TiPt2Al5 (I4/mmm, #139) by PBEsol → atomic volume 15.0 A^3/atom
ordered Hg0.4Cd0.6Te (R3m, #160) by HSE06 → atomic volume 35.3 A^3/atom
Nb6NiAu (Pm-3, #200) by SevenNet-l3i5 (machine-learned potential) → atomic volume 17.4 A^3/atom
PdPt3Si4 (P-1, #2) by HSE06 → atomic volume 14.8 A^3/atom
Na3Ag3As2 (R-3m) by r2SCAN → atomic volume 23.1 A^3/atom
YPd2Al3 (P6/mmm, #191) by rev-vdW-DF2 → atomic volume 17.5 A^3/atom
Sc3Ga (Pm-3m, #221) by LDA → atomic volume 19.3 A^3/atom
ordered AlP0.375Sb0.625 (P3m1, #156) by PET-OMAD-S (machine-learned potential) → atomic volume 25.6 A^3/atom
Co3Ni2Cu (C2/m, #12) by SevenNet-0 (machine-learned potential) → atomic volume 11.1 A^3/atom
C2H6N4O2 (P21/c) by r2SCAN+rVV10 → atomic volume 8.0 A^3/atom; vs experiment: volume 8.57 Å³/atom (296 K, diffraction)
Mn5Pt (Cmmm, #65) by PBEsol → atomic volume 11.7 A^3/atom
Y6Rh2Al5ZnGe4 (Amm2, #38) by HSE06 → atomic volume 19.6 A^3/atom
Si9C7 (P3m1, #156), 2 GPa by r2SCAN+rVV10 → atomic volume 11.0 A^3/atom
Sc2AuAl (P4/mmm, #123) by mBEEF → atomic volume 19.4 A^3/atom
PbSi5Ge6 (P3m1, #156), 1 GPa by BEEF-vdW → atomic volume 23.4 A^3/atom
Pt4Ag2InGa (P4/mmm, #123) by r2SCAN → atomic volume 16.1 A^3/atom
HfTiSn2S8 (P3m1, #156) by r2SCAN+D3(BJ) → atomic volume 21.8 A^3/atom
Zn2PN3 (Cmce, #64) by optPBE-vdW → atomic volume 10.5 A^3/atom
V2C (P-3m1) by TPSS → atomic volume 10.8 A^3/atom; vs experiment: V2C (Pbcn): volume 10.99 Å³/atom (diffraction)
BaPd2In5 (Immm, #71) by PBEsol → atomic volume 23.8 A^3/atom
delafossite ScAgO2 (R-3m, #166) by B3PW91 → atomic volume 14.0 A^3/atom
InGa3NAs3 (P3m1, #156) by PET-OMat-S (machine-learned potential) → atomic volume 22.1 A^3/atom
Y3PbC (Pm-3m, #221), (110)-plane biaxial strain: -0.8% by PET-MAD-S 1.6 (machine-learned potential) → atomic volume 23.4 A^3/atom
CuFeBi (P4/nmm, #129), +0.8% [001] uniaxial strain by r2SCAN → atomic volume 17.6 A^3/atom
Ta2Mn2Cr3Ru (Pmmm, #47) by PBEsol (remark: doubtful) → atomic volume 13.3 A^3/atom
TiNbCu4Al2 (P4/mmm, #123) by r2SCAN → atomic volume 13.7 A^3/atom
Pd3In (Pm-3m, #221), (110)-plane biaxial strain: +1.2% by LDA → atomic volume 15.4 A^3/atom
NaUO3 (Pm-3m, #221) by TM → atomic volume 15.5 A^3/atom; vs experiment: NaUO3 (Pnma): volume 14.11 Å³/atom (diffraction)
C2H4N2S2 (P2_1/c, #14), 1 GPa by vdW-DF2 → atomic volume 12.3 A^3/atom
Zr3PbC (Cmcm, #63), (010)-plane biaxial strain: -0.8% by PBEsol → atomic volume 19.0 A^3/atom
Sn2Pt3S4Se6 (P3m1, #156) by rev-vdW-DF2 → atomic volume 21.7 A^3/atom
Y5ScSb6 (C2/m), -0.75% biaxial strain in the (001) plane by PET-OMat-S (machine-learned potential) → atomic volume 29.0 A^3/atom